Calculated properties

1. K8Na3LiP4 (space group Imm2): r2SCAN volume 29.6 Å³/atom
2. MgBeSi2AsP3 (space group P1): r2SCAN volume 19.3 Å³/atom
3. tungsten mononitride (space group I4_1md): r2SCAN volume 10.2 Å³/atom; vs experiment: WN (P-6m2): volume = 10.23 Å³/atom (diffraction)
4. Sc4FeRuPd2 (space group P4/mmm): SevenNet-0 (machine-learned potential) volume 16.9 Å³/atom
5. Co4P4TeSe3 (space group Pc): PBEsol volume 14.8 Å³/atom
6. LuScO2 (space group R-3m): r2SCAN volume 15.9 Å³/atom
7. SbAlO3 (space group R3m): OFR2 volume 11.3 Å³/atom
8. FeCo6Pd (space group P3m1): EAM (force field) volume 11.7 Å³/atom